Simulation summary

Within HSE06@PBE, a two-dimensional structure of H₂CdO₂ (+1% in-plane biaxial strain) is found to have an ionization energy of 5.7 eV.
ordered MoS₀.₅Se₁.₅ [No. 164] (P-3m1 atomic arrangement with 20% mixed pairs) was studied in PBE (remark: doubtful: it includes the strain energy of another functional's geometry), where its energy relative to the P-6m2 order equals -1.721 meV/atom.
ordered In₀.₅Ga₀.₅Se [No. 123] was studied in MACE-MPA-0 (machine-learned potential), where its bulk modulus equals 49 GPa.
silver cobaltite (AgCoO₂) [No. 166] (+1.5% axial strain in the [0001] direction) was studied in PBE, where its energy relative to the unstrained cell equals 2.051 meV/atom and its uniaxial stress, positive in tension equals 3.768 GPa.
Within r2SCAN, BaTi₂HfO₆ [No. 123] (at a pressure of 16 GPa) is found to have a density of states within about 0.2 eV of the Fermi level of 0.433 states/eV per atom.
GdCr₂Ge₂ [No. 139] was studied in PET-OMat-S (machine-learned potential), where its formation energy equals -0.3 eV per atom.
A two-dimensional structure of WReS₄ (-2% in-plane uniaxial strain perpendicular to the shortest lattice vector) was studied in PBE+rVV10L, where its work function equals 4.3 eV.
Experimentally, unstrained CaWO4 (scheelite, I41/a) has a = 5.25, c = 11.39 Å and a density of 6.06 g/cm³ (298 K). Within PBE, CaWO4 [I41/a] (-3% biaxial strain in the (001) plane) is found to have a lattice constant a of 5.137 Å, a lattice constant c of 11.78 Å, a density of 6.150 g/cm³, a mean distance to the nearest neighbour of 1.895 Å, a shortest distance from O to its first shell of neighbours of 1.794 Å and a longest distance from O to its first shell of neighbours of 1.794 Å.
LaSc₂S₄I [No. 123] (-3% axial strain in the [100] direction) was studied in PET-OMAD-S (machine-learned potential), where its volume equals 30 Å³ per atom.
Experiment gives ZnTe (F-43m) a volume of 28.08 Å³/atom (diffraction). Within PBEsol, zinc telluride (ZnTe) [No. 216] is found to have a volume of 28 Å³ per atom.
Within GLLB-SC, ordered Cd₀.₅Zn₀.₅Te₀.₅Se₀.₅ [No. 160] is found to have an electron effective mass of 0.10 electron masses.
Within r2SCAN, cubic trivanadium silicide is found to have a lowest optical phonon at the zone centre (negative if imaginary) of 75.71 cm⁻¹.